DFT results

At the PBEsol level, VZr (#221) (-1.2% uniaxial strain along [001]) shows a cell volume per atom of 18.2 Å³/atom.

At the r2SCAN level, GeSi3C4 (P3m1) (-1.5% biaxial strain in the (0001) plane) shows a cell volume per atom of 10.4 Å³/atom.

According to PBE, Sr3ZrTi2O9 (#123) (+1.5% biaxial strain in the (001) plane) has a cell volume per atom of 13.4 Å³/atom.

According to PBEsol, MgB2ZrO6 (#148) has a cell volume per atom of 9.9 Å³/atom.

According to PBE, ordered Sn0.2Si0.3Ge0.5 (#160) has a cell volume per atom of 25.1 Å³/atom.

According to PET-OMat-S (machine-learned potential), ordered Zn0.5Cd0.5O (#123) has a cell volume per atom of 12.2 Å³/atom.

At the PBEsol level, Mg4VN4 (#215) (spins alternating (111) planes) shows a cell volume per atom of 12.1 Å³/atom.

At the PET-OMat-S (machine-learned potential) level, TiNb2TaC4 (#10) (+1.2% biaxial strain in the (100) plane) shows a cell volume per atom of 11.3 Å³/atom.

According to PBE, RhCo (#166) (+2% uniaxial strain along [11-20]) has a cell volume per atom of 13.0 Å³/atom.

At the PET-OMat-S (machine-learned potential) level, ScAgTi2O6 (#121) shows a cell volume per atom of 11.1 Å³/atom.

As measured, GeSe (Pnma) has a volume of 22.57 Å³/atom (diffraction). At the r2SCAN level, rock-salt GeSe (Fm-3m) shows a cell volume per atom of 22.2 Å³/atom.

At the PBEsol+D3 level, CdZnF4 (Cmmm) (at 3 GPa) shows a cell volume per atom of 12.9 Å³/atom.

According to PBE, BaNi2Al9 (#191) has a cell volume per atom of 18.1 Å³/atom.

According to PET-OMat-S (machine-learned potential), Zn2STe (P3m1) has a cell volume per atom of 24.8 Å³/atom.

According to PBEsol, Ba2SnZrO6 (#123) has a cell volume per atom of 14.3 Å³/atom.

According to PBE+D3(BJ), In3GaTeSe3 (#156) (+2.4% biaxial strain in the (0001) plane) has a cell volume per atom of 30.3 Å³/atom.